crystal; symmetry; case; functional; remark; result; experiment
monoclinic ordered InGaSe2.5Te0.5; No. 8; 2D sheet, 1 ML; rVV10; -; calculated minimum direct band gap 0.412 eV; -
BaCa3Pd8; P3m1; neutral N interstitial, 36-atom cell; vdW-DF3-opt2; -; DOS near EF (about ±0.4 eV) 0.451 states/eV per atom; -
(0001)-oriented hexagonal Ba3CrN3 surface; No. 176; 10.8 Å thick layer; DFT-HSE06; -; calculated minimum direct band gap 0.396 eV; -
trigonal SnP2O6F2; No. 147; point defect Ge_P, on 1 of 6 sublattice sites; DFT (LDA); -; "net magnetic moment of the simulation cell (spin only) 1 μ_B; largest single-site spin moment (m_max) 0.132 μ_B"; -
(101)-oriented tetragonal MnIr2Al3 surface; No. 123; 11.2 Å thick layer; DFT-HSE06; -; total magnetic moment per atom 0.58 μ_B/atom; -
(10-10)-oriented hexagonal Sr6RhSb2 surface; No. 189; 15.0 Å thick layer; r²SCAN+SOC; doubtful; DOS near EF (about ±0.2 eV) 0.494 states/eV per atom; -
(110)-oriented tetragonal TaWMoSi6 surface; No. 107; 4.5 Å thick layer; DFT-PBEsol; -; surface energy per unit area 2.38 J/m^2; -
cubic ruthenium; No. 225; -; EAM (force field); -; average volume per atom 14.3 Å^3/atom; Ru (P63/mmc): volume 13.55 Å³/atom (diffraction)
tetragonal Ca2Pt3CuAl4; No. 115; point defect v_Ca (q = 0), 30-atom cell, μi = μi(pure element); PET-MAD-S 1.6 (machine-learned potential); -; defect formation enthalpy ΔHf 3.49 eV; -
tetragonal ordered W0.5Mo0.5Al; No. 99; -; DFT-r2SCAN; -; formation energy -0.19 eV atom⁻¹; -
monoclinic ordered SrScAgTe0.5Se2.5; No. 8; -; r²SCAN+rVV10; -; calculated E_gap 1.25 eV; -
BeOsSi; I4mm; (110) surface, 10.5 Å film; DFT-HSE06; -; calculated E_gap 0.00 eV; -
trigonal barium zincate; No. 152; -; DFT-HSE06; -; "C44 41.99 GPa; Poisson's ratio (Voigt–Reuss–Hill average) 0.321; polycrystalline longitudinal sound velocity 4.937 km/s; polycrystalline shear wave velocity 2.534 km/s; θD from elastic constants 329.7 K"; -
(010)-oriented monoclinic La6BiSe5 surface; No. 12; 6.5 Å thick layer; DFT-HSE06; -; calculated E_gap 0.00 eV; -
(100)-oriented tetragonal BaBiS2F surface; No. 129; 10.3 Å thick layer; DFT-HSE06; -; CBM depth below vacuum 4.44 eV; -
MgIr4; I4/m; (110) surface, 17.2 Å film; r²SCAN+rVV10; -; DOS near EF (about ±0.2 eV) 0.714 states/eV per atom; -
YFBr2; -; point defect v_Y (q = 0) in a sheet, 36-atom simulation cell; HSE12s; doubtful: the run may have ended in a false, metastable or unconverged electronic or spin state; CBM depth below vacuum 6.02 eV; -
tetragonal SrMg5; No. 123; point defect v_Mg (q = 0) (site 2 of 3), Mg-rich environment, 54 atoms per supercell; BLYP; doubtful: it includes the strain energy of another functional's geometry; defect formation enthalpy ΔHf 0.27 eV; -
monoclinic PtAg3; No. 12; -; BEEF-vdW; -; "DOS near EF (about ±0.2 eV) 0.338 states/eV per atom; avg. Fermi velocity vF 8.549 10⁵ m/s"; -
cubic magnesium hexafluorotitanate; No. 225; point defect Cu_Mg, on 1 of 8 sublattice sites; DFT-r2SCAN; -; "net magnetic moment of the simulation cell (spin only) 1 μ_B; largest single-site spin moment (m_max) 0.834 μ_B"; -
BaMnPF; P4/nmm; (100) surface, 7.9 Å film; DFT (LDA); -; total magnetic moment per atom 0.64 μ_B/atom; -
Ti6TaCo5; Immm; (001) surface, 6.3 Å film; DFT-PBEsol; -; "DOS near EF (about ±0.2 eV) 1.080 states/eV per atom; largest single-site spin moment (m_max) 0.000 μ_B"; -
rhombohedral ordered Mg0.4Cd0.2Zn0.4Se; No. 160; -; DFT-r2SCAN; -; effective mass of electrons 0.15 mₑ; -
Ba2SrZn; P4mm; (110) surface, 8.5 Å film; DFT-PBEsol; -; electron work function 2.49 eV; -
monoclinic ordered Hf0.5Zr1.5Co2Zn; No. 5; -; WC; doubtful: it includes the strain energy of another functional's geometry; mixing enthalpy with respect to Immm Hf2Co2Zn and Immm Zr2Co2Zn 0.531 meV per atom; -
hexagonal MgCuP; No. 186; -; MS0; -; calculated E_gap 0.60 eV; -
cubic Hf3N4; I-43d; Ti substituting for Hf, 1 in 12; MS0; doubtful: it includes the strain energy of another functional's geometry; substitutional energy 0.82 eV; -
cubic perovskite thallium manganese chloride; -; point defect I_Cl, on 1 of 18 sublattice sites; DFT-PBEsol; -; "net magnetic moment of the simulation cell (spin only) 0.000 μ_B; largest single-site spin moment (m_max) 4.271 μ_B"; -
tetragonal Sc5Ru4Ga; No. 123; point defect v_Sc (q = 0) (site 3 of 3), 40-atom cell, μi = μi(pure element); DFT-r2SCAN; -; defect formation enthalpy ΔHf 3.54 eV; -
monoclinic ordered Sn0.8Ge0.2S0.2Se1.8; No. 8; -; optPBE-vdW; -; hole eff. mass (directional harmonic avg.) 0.407 mₑ; -
orthorhombic Ti3SiC; No. 63; point defect Mo_Ti (14-fold site), on 1 of 18 sublattice sites; N12; doubtful: it includes the strain energy of another functional's geometry; substitutional energy 0.36 eV; -
beta-strontium orthosilicate; No. 14; -; DFT-HSE06; -; "calculated widest DOS gap near the Fermi level EF 6.326 eV; calculated electronic gap between occupied and empty levels 6.326 eV"; -